Computed values

Compound; Space group; System; Method; Remark; Result; lab value
monoclinic Sc2Co2Si; C2/c; -; r²SCAN+rVV10; -; average DOS within approximately ±0.2 eV of the Fermi level 0.831 states/eV per atom; -
rhombohedral V2Mo3; R-3m; neutral Mo vacancy (next to 4 Mo and 4 V), 35 atoms per supercell; DFT (r2SCAN); -; average DOS within approximately ±0.4 eV of the Fermi level 0.738 states/eV per atom; -
tetragonal Y2CoZn; P4/mmm; (110) surface plane, 4.8 Å thick film; DFT (r2SCAN); -; E_vac − EF 3.22 eV; -
rhombohedral Ni4ZnO8; R-3m; -; DFT (PBEsol); "not the ground state; doubtful: the average over energy may be far from the value at the Fermi level itself, and can even change the other way"; "average DOS within approximately ±0.4 eV of the Fermi level 0.525 states/eV per atom; spin polarisation in the vicinity of the Fermi level 17.66 %"; -
2H-chromium disulfide; -; neutral Cr vacancy, 24 atoms per supercell; r²SCAN+rVV10; doubtful; "total spin magnetic moment of the cell 4 μB; largest single-site spin moment (m_max) 1.877 μB"; -
Ca2Pt4AgGa3; P-4m2; neutral Pt vacancy (site 3 of 3), 40-atom cell; hybrid DFT (HSE06); -; average DOS within approximately ±0.4 eV of the Fermi level 0.294 states/eV per atom; -
hexagonal Ta3AsP2; P-6m2; Bi replacing P, 1 out of 8; DFT-LDA; doubtful: it includes the strain energy of another functional's geometry; substitutional energy 4.30 eV; -
trigonal Co2AlSi2; P-3m1; Au replacing Co, 1 out of 12; DFT (r2SCAN); -; substitutional energy 1.80 eV; -
B1 cerium antimonide; -; (110) surface plane, 11.1 Å thick film; HISS; -; total magnetic moment per atom 0.51 Bohr magnetons per atom; -
CuAg3Ga2Al2Te8; C2; -; DFT (PBEsol); -; ΔE_mix vs. I-42m Cu2GaAlTe4 and I-42m Ag2GaAlTe4 3.191 meV/atom; -
tetragonal Fe2CoPt3; P4/mmm; -; WC; -; "average DOS within approximately ±0.4 eV of the Fermi level 0.936 states/eV per atom; spin polarisation in the vicinity of the Fermi level -45.04 %; largest single-site spin moment (m_max) 2.913 μB"; -
orthorhombic Co2Ru4Ge2Si; Amm2; -; optB88-vdW; -; "average DOS within approximately ±0.4 eV of the Fermi level 1.136 states/eV per atom; spin polarisation in the vicinity of the Fermi level -29.86 %; largest single-site spin moment (m_max) 1.520 μB"; -
wurtzite-derived Zn2PN3; -; -; MVS; -; "calculated max. energy gap near EF 3.418 eV; calculated occupied-unoccupied gap 3.418 eV"; band gap 3.8 eV (powder, 295 K, diffuse reflectance)
PdAuIn2; -; (110) surface slab, thickness t ≈ 12 Å; mBEEF; -; calculated VBM–CBM gap 0.00 eV; -
rhombohedral ordered OsSi0.75Ge0.25; R3; -; SevenNet-0 (machine-learned potential); -; "G_VRH 33.79 GPa; isotropic Young's modulus in the Voigt–Reuss–Hill (VRH) scheme 95.74 GPa; highest zone-center phonon frequency of the computed cell 396.4 1/cm; ΔE_mix vs. P213 OsGe and P213 OsSi -10.31 meV/atom; Poisson's ratio νH in the Hill approximation 0.417; polycrystalline longitudinal sound velocity 4.174 km/s"; -
trigonal Pt2PdNi3; P3m1; -; DFT (PBEsol); -; minimum optical phonon frequency ω_min at the Γ point (imaginary modes negative) 48.87 1/cm; -
tetragonal Rb2KNbO4; I-42m; neutral K antisite on the Rb site, 40 atoms per supercell; hybrid DFT (HSE06); -; "calculated max. energy gap near EF 4.710 eV; calculated occupied-unoccupied gap 4.710 eV"; -
monoclinic Ba2InTe4; P21/m; La replacing Ba (11-fold site), 1 out of 8; hybrid DFT (HSE06); doubtful; substitutional energy 0.28 eV; -
tetragonal TiRuAl5; P4/mmm; Nb replacing Ti, 1 out of 4; MACE-MPA-0 (machine-learned potential); -; substitutional energy 0.23 eV; -
tetragonal NiAu3; P4/mmm; Li replacing Au (next to 12 Au), 1 out of 24; DFT (r2SCAN); -; "unit-cell parameter a 2.913 Å; c-axis length 7.354 Å; doped-site bond distance d_avg, averaged over the 12 nearest neighbours 2.873 Å; volumetric strain based on volume per atom -0.763 %"; -
monoclinic Ba3Zn2Pb4; C2/m; -; DFT (PBEsol); -; average DOS within approximately ±0.4 eV of the Fermi level 0.360 states/eV per atom; -
rhombohedral PtPd3Al3Ge; R3; In replacing Pd, 1 out of 12; DFT (r2SCAN); -; substitutional energy 3.21 eV; -
orthorhombic TiCuB; Cmcm; Ga replacing B, 1 out of 10; DFT (PBEsol); -; average DOS within approximately ±0.4 eV of the Fermi level 0.338 states/eV per atom; -
tetragonal Fe2PdNi2; P4/mbm; (100) surface plane, 13.5 Å thick film; DFT (PBEsol); -; "average nearest-neighbor distance 2.412 Å; distance between the top and bottom atomic planes of the slab 12.14 Å; shortest interatomic contact 2.342 Å"; -
delafossite silver indium oxide; R-3m; Hg replacing In, 1 out of 7; PET-OMat-S+D3(BJ) (machine-learned potential); -; substitutional energy 4.15 eV; -
Ti2TaNbN4; I4/mmm; (100) surface, 8.6 Å film; MACE-MPA-0 (machine-learned potential); -; surface formation energy 1.07 J/m^2; -
tetragonal MoNiCu2; P4mm; (110) surface plane, 5.5 Å thick film; DFT (r2SCAN); -; "average nearest-neighbor distance 2.471 Å; distance between the top and bottom atomic planes of the slab 3.586 Å; shortest interatomic contact 2.436 Å"; -
trigonal InSiO3; P-31m; (11-20) surface plane, 9.5 Å thick film; DFT (r2SCAN); -; electron affinity (EA) 4.47 eV; -
TiMo2NbSe8; Pmm2; neutral Ti-on-Mo antisite (site 2 of 2), 24-atom cell; hybrid DFT (HSE06); -; average DOS within approximately ±0.4 eV of the Fermi level 0.360 states/eV per atom; -
wurtzite-stannite MgCu2SiS4; -; -; DD-r²SCANH; -; "calculated max. energy gap near EF 3.440 eV; calculated occupied-unoccupied gap 3.440 eV"; band gap 3.2 eV (powder, UV/Vis/NIR diffuse reflectance)
tetragonal Cs2NiBr5; I4mm; (100) surface plane, 15.0 Å thick film; vdW-DF-C09; -; total magnetic moment per atom 0.12 Bohr magnetons per atom; -
Cu3Si; C2/m; neutral C interstitial, 32-atom cell; rev-vdW-DF2; -; average DOS within approximately ±0.4 eV of the Fermi level 0.269 states/eV per atom; -